DFT-LDA predicts that In2Al3P4Sb (space group #8) has a calculated largest gap near E_F of 1.089 eV and a calculated gap between the highest occupied and lowest unoccupied levels of 1.089 eV.
PBEsol0 predicts that silver at the selenium position (Ag(Se)) (site 2 of 2) in β-selenium(IV) oxide (on 1 of 8 sublattice sites) has a calculated largest gap near E_F of 2.711 eV and a calculated gap between the highest occupied and lowest unoccupied levels of 0.000 eV.
rVV10 predicts that zirconium at the bismuth position (Zr(Bi)) (6-fold site) in BiSbTe3 (space group #31) (on 1 of 8 sublattice sites) has a calculated largest gap near E_F of 0.472 eV and a calculated gap between the highest occupied and lowest unoccupied levels of 0.000 eV.
HSE06 hybrid DFT predicts that arsenic at the tellurium position (As(Te)) (next to 2 Cd, 1 Mg and 1 Zn) in Mg2CdZnTe4 (space group #8) (on 1 of 16 sublattice sites) has a calculated largest gap near E_F of 2.051 eV and a calculated gap between the highest occupied and lowest unoccupied levels of 0.000 eV.
RS-DDH gives Fr4AuCl3 (space group #65) a calculated largest gap near E_F of 4.873 eV and a calculated gap between the highest occupied and lowest unoccupied levels of 4.873 eV.
r2SCAN meta-GGA predicts that a neutral tellurium self-interstitial (Te(i)) in ordered CdSe0.5Te0.5 (space group #115) (32-site supercell) has a calculated largest gap near E_F of 0.813 eV and a calculated gap between the highest occupied and lowest unoccupied levels of 0.813 eV.
HSE06 hybrid DFT gives a neutral strontium antisite on the barium site (Sr(Ba)) in Ba2SrUO6 (space group #148) (30-site supercell) a calculated largest gap near E_F of 4.207 eV and a calculated gap between the highest occupied and lowest unoccupied levels of 4.207 eV.
HSE06 hybrid DFT gives P substituting for Se (4-fold site) in SrSb2Se4 (space group Fdd2) (1 in 16) a calculated largest gap near E_F of 1.303 eV and a calculated gap between the highest occupied and lowest unoccupied levels of 0.000 eV.
LAK gives Cd3HgTe4 (space group P-4m2) a calculated largest gap near E_F of 0.793 eV and a calculated gap between the highest occupied and lowest unoccupied levels of 0.793 eV. Experimentally, Cd0.75Hg0.25Te (alloy, F-43m) has an optical gap of 1.03 eV (film, electrodeposited, annealed at 300 C, optical absorption).
r2SCAN0 predicts that TiSiO4 (space group P-421m) has a calculated largest gap near E_F of 4.487 eV and a calculated gap between the highest occupied and lowest unoccupied levels of 4.487 eV.
DFT (PBEsol) gives Hf3Zr2S6Se4 (space group #156) a calculated largest gap near E_F of 0.209 eV and a calculated gap between the highest occupied and lowest unoccupied levels of 0.209 eV.
HSE06 hybrid DFT gives antimony at the sulfur position (Sb(S)) (site 3 of 4) in AgS2 (space group #9) (on 1 of 32 sublattice sites) a calculated largest gap near E_F of 1.533 eV and a calculated gap between the highest occupied and lowest unoccupied levels of 0.000 eV.
HSE06 hybrid DFT gives triclinic copper(II) tungstate (remark: not the ground state; doubtful) a calculated largest gap near E_F of 2.861 eV. Measurements on it find a band gap of 2.3 eV.
B3PW91 gives gallium at the germanium position (Ga(Ge)) in germanium diiodide (space group #186) (on 1 of 8 sublattice sites) (remark: doubtful: the run may have ended in a false, metastable or unconverged electronic or spin state) a calculated largest gap near E_F of 1.325 eV, a calculated gap between the highest occupied and lowest unoccupied levels of 0.000 eV, a net spin magnetisation per cell of 0.500 μB and a largest atomic spin magnetic moment of 0.160 μB. Measurements on undoped GeI2 (P-3m1) find a band gap of 2.59 eV (optical measurement).
r2SCAN+D3(BJ) gives indium at the cadmium position (In(Cd)) in Mg2Cd2ZnTe5 (space group #119) (with 25% indium) (remark: doubtful: the moment doesn't fit the electron count, so bands are partly filled on this k-mesh) a calculated largest gap near E_F of 1.238 eV and a calculated gap between the highest occupied and lowest unoccupied levels of 0.000 eV.
HSE06 hybrid DFT predicts that hafnium at the vanadium position (Hf(V)) (site 1 of 2) in indium vanadate-I (on 1 of 4 sublattice sites) has a calculated largest gap near E_F of 2.345 eV, a calculated gap between the highest occupied and lowest unoccupied levels of 2.345 eV, a net spin magnetisation per cell of 1 μB and a largest atomic spin magnetic moment of 0.496 μB.
r2SCAN meta-GGA predicts that phosphorus at the zinc position (P(Zn)) in ZnN6 (space group #5) (with 12.5% phosphorus) has a calculated largest gap near E_F of 1.179 eV and a calculated gap between the highest occupied and lowest unoccupied levels of 1.179 eV.
evGW0@r2SCAN gives nickel at the gold position (Ni(Au)) (site 2 of 2) in Tl2Au4S3 (space group #59) (on 1 of 16 sublattice sites) a calculated largest gap near E_F of 0.649 eV and a calculated gap between the highest occupied and lowest unoccupied levels of 0.649 eV. Measurements on undoped Tl2Au4S3 (phase not stated) find a band gap of 1.63 eV (direct).
HSE06 hybrid DFT predicts that selenium at the tin position (Se(Sn)) in Sn2TiO4 (space group #135) (on 1 of 8 sublattice sites) has a calculated largest gap near E_F of 1.700 eV and a calculated gap between the highest occupied and lowest unoccupied levels of 1.700 eV. As measured, undoped Sn2TiO4 (P42/mbc) has a band gap of 1.5 eV (powder, surface photovoltage spectroscopy).
DD-RSH-CAM gives Si2N2O (space group Cmc21) a calculated largest gap near E_F of 8.427 eV and a calculated gap between the highest occupied and lowest unoccupied levels of 8.427 eV.
r2SCAN meta-GGA gives InAl7P6As2 (space group #8) a calculated largest gap near E_F of 1.738 eV and a calculated gap between the highest occupied and lowest unoccupied levels of 1.738 eV.
HSE06 hybrid DFT gives alpha-arsenic tritelluride (space group #12) a calculated largest gap near E_F of 0.768 eV and a calculated gap between the highest occupied and lowest unoccupied levels of 0.768 eV. Measurements on it find a band gap of 1.0 eV (monoclinic, 0 K).
HSE06 hybrid DFT gives fluorine at the oxygen position (F(O)) (site 2 of 2) in stannous oxide (space group #19) (on 1 of 16 sublattice sites) a calculated largest gap near E_F of 0.732 eV and a calculated gap between the highest occupied and lowest unoccupied levels of 0.000 eV. In experiments on undoped SnO (P4/nmm), the band gap is 0.7 eV.
rVV10 predicts that strontium at the rubidium position (Sr(Rb)) in RbNbOBr4 (space group #5) (on 1 of 4 sublattice sites) has a calculated largest gap near E_F of 1.456 eV and a calculated gap between the highest occupied and lowest unoccupied levels of 0.000 eV.